First-principles data

CoNiSi2 (Pmc21, No. 26) by PBEsol+DMFT -> largest lasting moment of a d shell in the paramagnet 0.099 μB, largest instantaneous moment of a d shell 1.317 μB, mass enhancement of the quasiparticles 1.214
Sr2PbO4 (P21/m, No. 11) by MACE-MPA-0 (machine-learned potential) -> volume 20 Å³ per atom [measured: Sr2PbO4 (Pbam): volume 15.47 Å³/atom (diffraction)]
LiNi7 (Fm-3m, No. 225), using the PtNi7 cell parameters by AM05 -> net moment 0.5 μB per atom
Ti3C2N (P-3m1, No. 164) by rev-vdW-DF2 (remark: doubtful: it includes the strain energy of another functional's geometry) -> energy of formation -1.3 eV per atom
ordered ZrPtSe3.5Te0.5 (P3m1, No. 156) by r²SCAN+rVV10 -> density of states within about 0.4 eV of the Fermi level 0.177 states/eV per atom
Y3AlN (Pm-3m, No. 221) by HSE06 hybrid DFT -> volume 22 Å³ per atom
AgGa2AsS2 (I-4m2, No. 119) by r2SCAN meta-GGA -> volume 22 Å³ per atom
Mg2La2Pd (I4/mmm, No. 139) by PET-OMAD-S (machine-learned potential) -> energy of formation -0.4 eV per atom
CoCu (Pm-3m, No. 221) by HISS (remark: doubtful) -> volume 13 Å³ per atom
Nb2PdSi2 (Immm, No. 71), -0.75% strain applied along the [100] axis by r2SCAN meta-GGA -> longest distance from Nb to its first shell of neighbours 3.316 Å, mean transverse strain 0.248 %
Ca2Ag (I4/mmm) by r2SCAN meta-GGA -> resistivity from phonons at 300 K (in the basal plane) 13.31 μΩ cm, resistivity from phonons at 300 K (along c) 11.78 μΩ cm, electron-phonon coupling constant λ 0.251, electrons' mean free path at 300 K 11.97 nm
SrCoO6Br (P312, No. 149), +0.5% strain applied along the [0001] axis by DFT (PBEsol) (remark: doubtful) -> mean electronic relative permittivity 7.930, long-wavelength refractive index (mean over directions) 2.816